Simulation summary

At the HSE06 level, Ag2SiSe3 (space group Cc) shows a calculated lowest direct band-gap energy E_dir of 1.476 eV.
At the rev-vdW-DF2 level, C13H16Ru (space group P-1) (at 4 GPa) shows a calculated lowest direct band-gap energy E_dir of 3.147 eV.
According to HSE06, AlN (space group R3m) has a calculated lowest direct band-gap energy E_dir of 5.596 eV. In experiments on AlN (F-43m), the smallest direct gap is 5.93 eV (film, spectroscopic ellipsometry).
According to DD-r2SCANH, RaLi2GeSe4 (space group I-42m) (-2.4% uniaxial deformation along [100], cell otherwise fixed) has a calculated lowest direct band-gap energy E_dir of 2.908 eV.